DFT-PBEsol run on CoNiSi4 [R-3m], neutral Ni interstitial, 24-atom cell finished: density of states within about 0.4 eV of the Fermi level = 0.208 states/eV per atom
r2SCAN+D3(BJ)-ATM run on Cu₂Cd₃Sn₃O₈ [C2] finished: theoretical widest gap near the Fermi level = 0.604 eV, theoretical gap between filled and empty levels = 0.604 eV
DFT-PBE run on ordered BaZr₀.₅Ti₀.₅O₃ [Fm3̄m] finished: mean electronic relative permittivity = 5.651, long-wavelength refractive index (mean over directions) = 2.377, birefringence (extraordinary less ordinary index) = 0.000
DFT-PBEsol run on FeB-type TiSi [Pnma], neutral titanium vacancy defect, 32-atom cell, Si-rich finished: formation energy = 1.8 eV
DFT-r2SCAN run on ordered InSb₀.₇₅P₀.₂₅ [P4̄3m], neutral indium vacancy defect, 32-atom cell (remark: doubtful) finished: net spin moment of the cell = 0.109 μB, largest spin moment on one atom = 0.005 μB
r2SCAN+rVV10 run on Ni₆AuCu₂Sn₃ [P3̄m1], (101̄0)-oriented surface, 10.9 Å film finished: work function = 4.7 eV
r2SCAN+rVV10 run on Bi₂Te₃ [R3̄m], 2D sheet, 3 layers finished: cleavage energy = 0.3 J/m²
PBE+D3 run on GaAl₂As₃ [Imm2] finished: theoretical widest gap near the Fermi level = 1.335 eV, theoretical gap between filled and empty levels = 1.335 eV
DFT-PBE run on RbNbO₃ [P4mm] finished: lattice constant a = 3.841 Å, lattice constant c = 5.735 Å, density = 4.444 g/cm³, mean distance to the nearest neighbour = 2.097 Å, mean distance from Nb to its 5 nearest neighbours = 1.945 Å
WC run on fluorite-type SrF₂, (311)-oriented surface, 10.4 Å film finished: electron affinity = 0.8 eV
Stillinger-Weber (force field) run on ordered Cd₀.₇₅Zn₀.₂₅Te₀.₅S₀.₅ [Cmm2] finished: transverse speed of sound in a polycrystal = 2.269 km/s, elastic Debye temperature = 249.0 K
PET-OMat-S (machine-learned potential) run on FeNiPt₂ [P4/mmm] finished: volume = 13 Å³ per atom
DFT-r2SCAN run on CoPdNiSi₆ [Imm2], (100)-oriented surface, 3.8 Å film finished: mean distance to the nearest neighbour = 2.306 Å, distance between the film's outermost nuclei = 2.264 Å, shortest distance between two atoms = 2.276 Å
DFT-PBE run on rhombohedral perovskite CsGeBr₃, (112̄0)-oriented surface, 4.0 Å film finished: mean distance to the nearest neighbour = 2.763 Å, distance between the film's outermost nuclei = 3.708 Å, shortest distance between two atoms = 2.532 Å
PBE+D3(BJ) run on BiSbTe₃, neutral bismuth-on-antimony antisite in a sheet, 20-atom cell finished: electron affinity = 4.3 eV
PET-OMAD-S (machine-learned potential) run on B20 NiSi [P2₁3] finished: volume = 11 Å³ per atom [experimental value: NiSi (Pnma): volume 12.10 Å³/atom (diffraction)]
DFT-PBE run on LiBiSn₂O₆ [R3] finished: lattice constant a = 5.467 Å, lattice constant c = 16.34 Å
DFT-PBEsol run on rutile GeO₂ finished: theoretical band gap = 1.1 eV [experimental value: band gap 4.68 eV (rutile)]
PW91 run on ordered NiGe₀.₅Si₀.₅ [P2₁/m], (010)-oriented surface, 5.1 Å film (remark: doubtful: it includes the strain energy of another functional's geometry) finished: surface energy = 1.7 J/m²
DFT-PBEsol run on CuIn₂S₄ [Fd3̄m] finished: volume = 20 Å³ per atom
DFT (LDA) run on ilmenite-type ZnGeO₃ [R3̄], silver dopant on a zinc site, 1 in 8 finished: net spin moment of the cell = 1 μB, largest spin moment on one atom = 0.400 μB
DFT (LDA) run on HfZrO4 [I41/a], (110) surface, 7.1 Å film finished: theoretical smallest direct gap = 3.497 eV
DFT-PBEsol run on Sc3AlN4 [Pmmm], O substituting for N (site 2 of 3), under +0.75% of biaxial strain in the (100) plane ({110} on the underlying cubic axes), 1 in 16 finished: theoretical widest gap near the Fermi level = 0.333 eV, theoretical gap between filled and empty levels = 0.000 eV
DFT-PBE run on CaMg3O4 [Pm-3m] finished: formation energy = -2.6 eV per atom